DFT results

BaPtGaSnGe [Aem2], 1 + 1 superlattice by r2SCAN → crystallographic density D_x 8.388 g/cc, mean distance to the closest neighbouring atom 2.730 angstrom, cell length a 6.666 angstrom, unit-cell parameter b 6.636 angstrom, lattice parameter c 10.62 angstrom, mean nearest-neighbour (NN) distance of tin for a coordination number of 4 2.808 angstrom
ordered Ba₀.₇₅Sr₀.₂₅CaSi [Pm] by r2SCAN → crystallographic density D_x 3.293 g/cc, mean distance to the closest neighbouring atom 3.169 angstrom, cell length a 8.448 angstrom, unit-cell parameter b 5.042 angstrom, lattice parameter c 9.140 angstrom, angle β between the conventional lattice vectors a and c 90.00 degrees
Ca1 Cs2 Mg1 Sb2 [P4̄m2] by r2SCAN → crystallographic density D_x 3.954 g/cc, mean distance to the closest neighbouring atom 3.379 angstrom, cell length a 5.187 angstrom, lattice parameter c 8.955 angstrom, mean nearest-neighbour (NN) distance of cesium for a coordination number of 9 4.065 angstrom
B2 Ir1 Rh1 Sr1 [P2/c], superlattice with a 2 + 2 repeat by r2SCAN → crystallographic density D_x 8.806 g/cc, mean distance to the closest neighbouring atom 2.293 angstrom, cell length a 7.111 angstrom, unit-cell parameter b 6.070 angstrom, lattice parameter c 7.121 angstrom, angle β between the conventional lattice vectors a and c 97.11 degrees
tetragonal CaCl₂ by PBEsol → crystallographic density D_x 2.211 g/cc, mean distance to the closest neighbouring atom 2.720 angstrom, cell length a 6.347 angstrom, lattice parameter c 4.139 angstrom, mean nearest-neighbour (NN) distance of chlorine for a coordination number of 3 2.721 angstrom; vs measured: CaCl2 (hydrophilite, Pnnm): density 2.152 g/cm³ (given as specific gravity)
In1 Ni2 Pr1 [Pmma] by PBEsol → crystallographic density D_x 8.716 g/cc, mean distance to the closest neighbouring atom 2.562 angstrom, cell length a 5.104 angstrom, unit-cell parameter b 4.009 angstrom, lattice parameter c 6.949 angstrom, mean nearest-neighbour (NN) distance of praseodymium for a coordination number of 13 3.081 angstrom; vs measured: a = 5.214, b = 4.107, c = 7.127 Å (single crystal, 295 K, single-crystal X-ray diffraction, on the paper's own axes)
delafossite AgScO2 [R-3m] by HSE06 → crystallographic density D_x 5.540 g/cc, mean distance to the closest neighbouring atom 2.085 angstrom, cell length a 3.217 angstrom, lattice parameter c 18.55 angstrom, mean nearest-neighbour (NN) distance of scandium for a coordination number of 6 2.117 angstrom; vs measured: a = 3.211, c = 18.538 Å (3-layer polytype, powder)
Bi1 Mg2 Sb1 Sr2 [P4/nmm], superlattice with a 2 + 2 repeat by r2SCAN → crystallographic density D_x 5.032 g/cc, mean distance to the closest neighbouring atom 3.215 angstrom, cell length a 4.650 angstrom, lattice parameter c 16.93 angstrom, mean nearest-neighbour (NN) distance of antimony for a coordination number of 9 3.271 angstrom, mean nearest-neighbour (NN) distance of bismuth for a coordination number of 9 3.300 angstrom
Mg1 N3 P1 Zn1 [Cm], superlattice with a 2 + 2 repeat by HSE06 → crystallographic density D_x 4.242 g/cc, mean distance to the closest neighbouring atom 1.762 angstrom, cell length a 5.534 angstrom, unit-cell parameter b 9.516 angstrom, lattice parameter c 9.673 angstrom, angle β between the conventional lattice vectors a and c 90.10 degrees
Ba1 Ga1 Nb1 O6 Sr1 [R3̄m], superlattice with a 2 + 2 repeat by HSE06 → crystallographic density D_x 6.357 g/cc, mean distance to the closest neighbouring atom 2.144 angstrom, cell length a 5.634 angstrom, lattice parameter c 27.57 angstrom, mean nearest-neighbour (NN) distance of barium for a coordination number of 12 2.829 angstrom, mean nearest-neighbour (NN) distance of strontium for a coordination number of 12 2.803 angstrom
ordered SnCdSe₀.₅S₀.₅Te [Pm] by r2SCAN+rVV10 → crystallographic density D_x 6.292 g/cc, mean distance to the closest neighbouring atom 2.799 angstrom, cell length a 4.344 angstrom, unit-cell parameter b 4.255 angstrom, lattice parameter c 11.83 angstrom, angle β between the conventional lattice vectors a and c 90.02 degrees
Fe1 Nb1 Zr1 [P4/mmm], superlattice with a 1 + 1 repeat by PBEsol → crystallographic density D_x 8.176 g/cc, mean distance to the closest neighbouring atom 2.678 angstrom, cell length a 3.119 angstrom, lattice parameter c 10.02 angstrom, mean nearest-neighbour (NN) distance of niobium for a coordination number of 14 2.958 angstrom, mean nearest-neighbour (NN) distance of zirconium for a coordination number of 14 2.979 angstrom
N1 Sn1 Ti3 [Cmcm] by r2SCAN → crystallographic density D_x 6.138 g/cc, mean distance to the closest neighbouring atom 2.228 angstrom, cell length a 3.123 angstrom, unit-cell parameter b 11.37 angstrom, lattice parameter c 8.422 angstrom, mean nearest-neighbour (NN) distance of tin for a coordination number of 8 2.862 angstrom
ordered Mg₀.₅Cd₀.₅Te₀.₅Se₀.₅ [P4mm], superlattice with a 2 + 2 repeat by r2SCAN → crystallographic density D_x 5.742 g/cc, mean distance to the closest neighbouring atom 2.778 angstrom, cell length a 4.121 angstrom, lattice parameter c 11.69 angstrom, mean nearest-neighbour (NN) distance of tellurium for a coordination number of 6 2.982 angstrom, mean nearest-neighbour (NN) distance of selenium for a coordination number of 6 2.856 angstrom
Pb3SnSeSTe2 [Pm], 2 + 2 superlattice by r2SCAN → crystallographic density D_x 7.374 g/cc, mean distance to the closest neighbouring atom 2.965 angstrom, cell length a 7.734 angstrom, unit-cell parameter b 4.427 angstrom, lattice parameter c 14.76 angstrom, angle β between the conventional lattice vectors a and c 99.61 degrees
Zr2HfTiSi4 [Pm], 1 + 1 superlattice by r2SCAN → crystallographic density D_x 6.444 g/cc, mean distance to the closest neighbouring atom 2.563 angstrom, cell length a 5.223 angstrom, unit-cell parameter b 3.748 angstrom, lattice parameter c 6.860 angstrom, angle β between the conventional lattice vectors a and c 90.44 degrees
C1 Ge1 Pb1 [I4₁md] by PBEsol (remark: doubtful: the cell's symmetry or starting geometry may have kept it from a lower structure) → crystallographic density D_x 8.059 g/cc, mean distance to the closest neighbouring atom 2.095 angstrom, cell length a 3.402 angstrom, lattice parameter c 20.78 angstrom, mean nearest-neighbour (NN) distance of lead for a coordination number of 2 2.362 angstrom
1T-PdSe2 [P-3m1] by r2SCAN+D3(BJ) → crystallographic density D_x 7.399 g/cc, mean distance to the closest neighbouring atom 2.521 angstrom, cell length a 3.747 angstrom, lattice parameter c 4.879 angstrom, mean nearest-neighbour (NN) distance of selenium for a coordination number of 3 2.521 angstrom; vs measured: PdSe2 (distorted pyrite-type orthorhombic, Pbca): density 6.77 g/cm³
Ba2Sr2Hg3Ga [Pm], 2 + 2 superlattice by r2SCAN → crystallographic density D_x 6.714 g/cc, mean distance to the closest neighbouring atom 3.313 angstrom, cell length a 8.510 angstrom, unit-cell parameter b 5.201 angstrom, lattice parameter c 12.53 angstrom, angle β between the conventional lattice vectors a and c 90.83 degrees
LiMgIr4Sn4 [Pmm2], 1 + 1 superlattice by r2SCAN → crystallographic density D_x 11.45 g/cc, mean distance to the closest neighbouring atom 2.674 angstrom, cell length a 4.339 angstrom, unit-cell parameter b 4.419 angstrom, lattice parameter c 9.644 angstrom, mean nearest-neighbour (NN) distance of magnesium for a coordination number of 12 2.940 angstrom
ordered ScAgCuIn₀.₅Ga₀.₅ [P4̄m2], superlattice with a 1 + 1 repeat by r2SCAN → crystallographic density D_x 7.592 g/cc, mean distance to the closest neighbouring atom 2.773 angstrom, cell length a 4.554 angstrom, lattice parameter c 6.510 angstrom, mean nearest-neighbour (NN) distance of indium for a coordination number of 8 2.851 angstrom, mean nearest-neighbour (NN) distance of gallium for a coordination number of 8 2.749 angstrom
B1 C1 Sc4 [P4̄m2], superlattice with a 2 + 2 repeat by r2SCAN → crystallographic density D_x 2.951 g/cc, mean distance to the closest neighbouring atom 2.329 angstrom, cell length a 6.788 angstrom, lattice parameter c 9.900 angstrom, mean nearest-neighbour (NN) distance of carbon for a coordination number of 6 2.302 angstrom, mean nearest-neighbour (NN) distance of boron for a coordination number of 6 2.389 angstrom
Bi1 Cu1 In2 Pd1 [P3m1] by r2SCAN → crystallographic density D_x 9.365 g/cc, mean distance to the closest neighbouring atom 2.799 angstrom, cell length a 4.514 angstrom, lattice parameter c 6.116 angstrom, mean nearest-neighbour (NN) distance of copper for a coordination number of 11 2.992 angstrom
Co1 Ga1 Pd1 Sr1 [Pmm2], superlattice with a 1 + 1 repeat by r2SCAN → crystallographic density D_x 6.288 g/cc, mean distance to the closest neighbouring atom 2.609 angstrom, cell length a 4.279 angstrom, unit-cell parameter b 6.782 angstrom, lattice parameter c 5.873 angstrom, mean nearest-neighbour (NN) distance of palladium for a coordination number of 6 2.601 angstrom
H1 Nb1 S1 Se1 [R3m], superlattice with a 1 + 1 repeat by r2SCAN+D3(BJ) → crystallographic density D_x 5.387 g/cc, mean distance to the closest neighbouring atom 2.250 angstrom, cell length a 3.371 angstrom, lattice parameter c 19.26 angstrom, mean nearest-neighbour (NN) distance of sulfur for a coordination number of 6 2.542 angstrom, mean nearest-neighbour (NN) distance of selenium for a coordination number of 6 2.615 angstrom
ordered Cd₀.₅Hg₀.₅Se [P4/mmm], superlattice with a 3 + 3 repeat by r2SCAN → crystallographic density D_x 8.325 g/cc, mean distance to the closest neighbouring atom 2.836 angstrom, cell length a 4.013 angstrom, lattice parameter c 17.50 angstrom, mean nearest-neighbour (NN) distance of cadmium for a coordination number of 6 2.841 angstrom, mean nearest-neighbour (NN) distance of mercury for a coordination number of 6 2.887 angstrom
As1 Bi1 Ge2 Se2 [P2₁/m], superlattice with a 2 + 2 repeat by r2SCAN+D3(BJ) → crystallographic density D_x 5.976 g/cc, mean distance to the closest neighbouring atom 2.464 angstrom, cell length a 6.977 angstrom, unit-cell parameter b 4.039 angstrom, lattice parameter c 11.58 angstrom, angle β between the conventional lattice vectors a and c 91.99 degrees